Simulation summary

1. fcc Ni: PBE+SOC net spin moment 0.6 μB per atom [experiment: saturation moment per atom = 0.6 μB (bulk)]
2. intermetallic Mn2Fe3 (space group Fmmm, orthorhombic), +2.4% strain along the [010] axis, no transverse cell relaxation: MEAM (force field) E_strain 5.606 meV/atom, uniaxial tensile stress (negative in compression) 6.082 GPa
3. Al3PSb2 (space group Imm2, orthorhombic), cell parameters taken from Ga3PSb2: PET-OMat-S (machine-learned potential) shear modulus (VRH average) 33.09 GPa, Young's modulus (Voigt–Reuss–Hill average) 83.31 GPa, ν (Hill average) 0.259, polycrystalline longitudinal sound velocity 5.250 km s⁻¹, S-wave velocity of the polycrystalline material 2.994 km s⁻¹, elastic Debye temperature θ_D 331.7 K
4. FeTeS (space group Pmn21), +4.5% shear strain between [001] and [100]: DFT (PBE) E_strain 7.316 meV/atom, tangential stress 2.938 GPa
5. HfZr2GeO8 (space group Cm, monoclinic), cell parameters taken from HfTi2GeO8: DFT (PBE) mean nearest-neighbour (NN) spacing 1.933 Å, mean Zr-site bond distance (CN = 6) 2.040 Å
6. MgCdTe2 (space group R3m): DFT (PBE) (remark: doubtful) average ε_∞ 6.989, directionally averaged long-wavelength refractive index 2.644
7. 211 MAX phase V2AlC, -1% (0001) biaxial strain: DFT (PBEsol) density of states N(E) averaged over approximately E_F ± 0.2 eV 0.546 states/eV per atom, E_strain 3.250 meV/atom, average of the two in-plane principal stresses (tension taken as positive) -3.831 GPa
8. HgMg3S2Se2 (space group P3m1), -3% biaxial strain in the (11-20) plane: r2SCAN meta-GGA lattice constant a 4.099 Å, unit cell dimension c 13.09 Å, ρ 4.188 g/cm^3, mean nearest-neighbour (NN) spacing 2.476 Å, shortest Hg nearest-neighbour distance 2.546 Å, distance from Hg to its farthest first-shell neighbor 2.649 Å
9. strontium tin telluride SrSnTe3 (space group P63/mmc, hexagonal): PBE+D3(BJ) (remark: without LO-TO splitting) ω_max(Γ) 176 cm⁻¹
10. cadmium sulfide CdS (space group P63mc, hexagonal), -1.5% axial strain in the [0001] direction: DFT (PBE) calculated minimum direct band gap 1.164 eV [experiment: unstrained CdS (zincblende, F-43m): band gap = 2.4 eV (300 K, direct)]
11. rubidium telluride Rb2Te (space group P63/mmc, hexagonal), at 4.5 GPa: SCAN m_h* (harmonic average over directions) 0.416 m₀
12. wurtzite BP: HSE06 hybrid DFT calculated minimum direct band gap 3.671 eV [experiment: BP (F-43m): smallest direct gap = 4.25 eV (film, photo- and electroreflectance)]